First-principles data

When a (012)-oriented orthorhombic ordered TiGe0.25Si1.75 surface (I212121, no. 24) is calculated with r2SCAN, the work function φ is 4.29 eV. When triclinic Na3HgF7 (P1, no. 1) is calculated with HSE06, the calculated energy gap is 1.36 eV. When tetragonal Nb3P2 (P4/m, no. 83) is calculated with r2SCAN+rVV10, the atomic volume is 15.8 Å^3/atom. We ran r2SCAN+U on AlMoO4 (Cmmm) and found that its thermal-conductivity-weighted median phonon mean free path Λ50 at 300 K (Boltzmann transport, r2SCAN with Hubbard U) is 32.5 nm and its 4-phonon to total scattering rate ratio τ_4ph⁻¹/τ_tot⁻¹ for heat-carrying modes (phonon BTE, r2SCAN+U, 300 K) is 4.7 %. When a (01-12)-oriented rhombohedral Li3Cd2In3 surface (R3m, no. 160) is calculated with r2SCAN+rVV10, the specific surface energy is 0.65 J m-2. We ran r2SCAN+rVV10 on orthorhombic CdAlSbSe (I212121, no. 24) and found that its G-modulus is 21 GPa and its modulus of elasticity is 56 GPa. When fcc Au is calculated with r2SCAN, with independent particles, the film k at 193 nm is 1.22, the thin-film refractive index (n) at λ = 193 nm is 1.78 and the film thickness required to reach an optical density of 3 at 193 nm is 88 nm. When rhombohedral Rb2Sn2O3 (R-3m, no. 166) is calculated with Boltzmann equation in the hybrid HSE06, the mean ratio of phonon linewidth to phonon frequency at 300 K from the Boltzmann equation with HSE06 force constants is 21.41 %. We ran optB86b-vdW on Y4Sb3 (R-3m) (no spin) and found that its atomic volume is 30.6 Å^3/atom. As measured, Y4Sb3 (I-43d) has a volume of 26.47 Å³/atom (diffraction). We ran r2SCAN on the (10-1) surface of Mo2S3 (P21/m) and found that its specific surface energy is 0.26 J m-2. When Ge3Te4 (R-3m) is calculated with r2SCAN+rVV10, the cutoff MFP giving half of the total lattice thermal conductivity at 300 K by the BTE with the r2SCAN meta-GGA is 10.7 nm and the four-phonon contribution to the total scattering rate of heat-carrying phonons at 300 K (BTE, r2SCAN) is 9.5 %. We ran HSE06 on Nd2Sn2O7 (Fd-3m) (remark: 4f levels left out) and found that its calculated minimum direct energy gap is 4.45 eV. In the lab, it shows a band gap of 3.5 eV (pyrochlore).